Within r2SCAN, tetragonal perovskite lead titanate is found to have a lattice constant a of 3.867 Å, a density of 7.713 g/cm³ and a mean distance to the nearest neighbour of 1.994 Å. Experiment gives it a = 3.895, c = 4.146 Å (tetragonal perovskite, 298 K) and a density of 7.9 g/cm³ (single crystal).

Within PBE+D3(BJ), AlCl3 (space group C2/m) is found to have a lattice constant a of 5.935 Å, a lattice constant b of 10.27 Å, a lattice constant c of 6.177 Å, a density of 2.475 g/cm³, a mean distance to the nearest neighbour of 2.329 Å and a β of the conventional cell of 108.2 °. When it is measured, a = 5.914, b = 10.234, c = 6.148 Å (diffraction structure refinement, on the paper's own axes) and the density is 2.44 g/cm³ (given as relative density).

Within PBE, orthorhombic HZO (space group Pmmn) is found to have a lattice constant a of 3.608 Å, a lattice constant b of 3.608 Å, a lattice constant c of 10.49 Å, a density of 8.113 g/cm³ and a mean distance to the nearest neighbour of 2.076 Å.

tetragonal Ba<sub>2</sub>ZrTiO<sub>6</sub> (space group P4/mmm) was studied in PBE, where its lattice constant a equals 5.817 Å, its lattice constant c equals 4.150 Å, its density equals 6.028 g/cm³, its mean distance to the nearest neighbour equals 2.201 Å, its shortest distance from Ti to its first shell of neighbours equals 1.993 Å and its longest distance from Ti to its first shell of neighbours equals 2.075 Å.

monoclinic Os<sub>2</sub>P<sub>2</sub>NCl (space group Pc) (-1.5% uniaxial strain along [010]) was studied in LDA, where its lattice constant a equals 5.587 Å, its lattice constant b equals 5.514 Å, its lattice constant c equals 5.611 Å, its density equals 10.06 g/cm³, its mean distance to the nearest neighbour equals 2.087 Å and its shortest distance from Cl to its first shell of neighbours equals 2.252 Å.

Within PBEsol, trigonal TaWMo<sub>2</sub>N<sub>4</sub> (space group P3m1) (-0.5% uniaxial strain along [0001]) is found to have a lattice constant a of 2.849 Å, a lattice constant c of 11.40 Å, a density of 12.70 g/cm³, a mean distance to the nearest neighbour of 2.150 Å, a shortest distance from N to its first shell of neighbours of 2.124 Å and a longest distance from N to its first shell of neighbours of 2.252 Å.

tetragonal YCo<sub>4</sub>Al<sub>4</sub>Sn<sub>4</sub> (space group I4/mmm) was studied in PBE, where its lattice constant a equals 8.878 Å and its lattice constant c equals 5.412 Å.

Within PBEsol, Lu2GaAlO6 (space group R3) (remark: doubtful) is found to have a lattice constant a of 5.280 Å and a mean distance from the Lu site to its 6 nearest neighbours of 2.211 Å.